We ran HSE on Cu2BeSnSe4 (I-4) and found that its calculated energy band gap is 1.3 eV.
Experimentally, ZnTiO3 (R-3) has a band gap of 3.06 eV. When LiNbO3-type ZnTiO3 (R3c) is calculated with HSE, the calculated energy band gap is 4.6 eV.
When Hf₄PrN₆ (#63) is calculated with r²SCAN (remark: 4f levels left out), the calculated energy band gap is 0.0 eV.
When Bi₂O₂S (#58) (start: r²SCAN) is calculated with GW (G0W0 from r²SCAN), the calculated energy band gap is 1.7 eV.
When SnPb₂O₄ (#135) is calculated with G0W0 with spin-orbit coupling, the calculated energy band gap is 3.6 eV.
We ran HSE on Zn₂SrAs₂ (#62) and found that its calculated energy band gap is 1.1 eV.
As measured, Al2Sr3O6 (Pa-3) has a band gap of 6.3 eV. We ran DD-r²SCANH with spin-orbit coupling on Al₂Sr₃O₆ (#139) and found that its calculated energy band gap is 5.1 eV.
We ran HSEsol on ZnCd₁₁Mg₄Te₁₆ (#121) and found that its calculated energy band gap is 1.9 eV.
We ran HSE on CdSb₄Se₇ (#164) and found that its calculated energy band gap is 0.4 eV.
We ran r²SCAN on Nb9VO25 (I-4) and found that its calculated energy band gap is 2.5 eV.
We ran r²SCAN on ZnIr₂Hf (#225) and found that its calculated energy band gap is 0.0 eV.
When AlCu₃S₄ (#215) is calculated with HSE, the calculated energy band gap is 0.0 eV.
When LiScO2 (I41/amd) is calculated with r²SCAN+rVV10, the calculated energy band gap is 4.5 eV.
When Ag2ICl4 (C2/m) is calculated with HSE, the calculated energy band gap is 0.0 eV.
When NiZn₃Hg₈Te₁₂ (#1) is calculated with r²SCAN+rVV10, the calculated energy band gap is 0.1 eV.
When Al2Ca5Sb6 (Pbam) is measured, the optical gap is 0.65 eV (Ca5Ga2As6 type, optical absorption). When Al₂Ca₅Sb₆ (#55) is calculated with HSE06 with spin-orbit coupling, the calculated energy band gap is 0.6 eV.
When Tb2Ti2O7 (Fd-3m) is calculated with HSE (remark: 4f levels left out), the calculated energy band gap is 4.5 eV.
When Re₂CaO₈ (#164) is calculated with HSE, the calculated energy band gap is 5.4 eV.
We ran HSE on ZnScGaO4 (C2/m) and found that its calculated energy band gap is 4.4 eV.
When Zr₃MgSr₂O₉ (#123) is calculated with HSE, the calculated energy band gap is 3.5 eV.
We ran HSE on CdCuAgSiTe₄ (#82) and found that its calculated energy band gap is 1.5 eV.
In the lab, InSbSe3 (Pnma) shows a band gap of 0.92 eV (optical measurement). When InSbSe3 (Pnma) is calculated with G0W0 with spin-orbit coupling, the calculated energy band gap is 1.6 eV.
When Ba₃SbAs (#14) is calculated with HSE, the calculated energy band gap is 1.2 eV.
When SnHgAg₂Se₂S₂ (#5) is calculated with HSE, the calculated energy band gap is 0.7 eV.
We ran r²SCAN+rVV10 on AlNi₁₅Hf₄ (#123) and found that its calculated energy band gap is 0.0 eV.
We ran r²SCAN on RuIr2Si2 (P-3m1) and found that its calculated energy band gap is 0.0 eV.
When CaTlCl₃ (#62) is calculated with r²SCAN+rVV10, the calculated energy band gap is 4.8 eV.
When AlAuLu (#189) is calculated with r²SCAN, the calculated energy band gap is 0.0 eV.
When CuY₃SiS₇ (#173) is calculated with HSEsol, the calculated energy band gap is 2.6 eV.
When Sc₂LuN₃ (#164) is calculated with HSE, the calculated energy band gap is 0.8 eV.
We ran r²SCANh on Sn₈ZnBe₇As₁₆ (#82) and found that its calculated energy band gap is 1.4 eV.
When Al₅Co₆Mn (#65) is calculated with r²SCAN, the calculated energy band gap is 0.0 eV.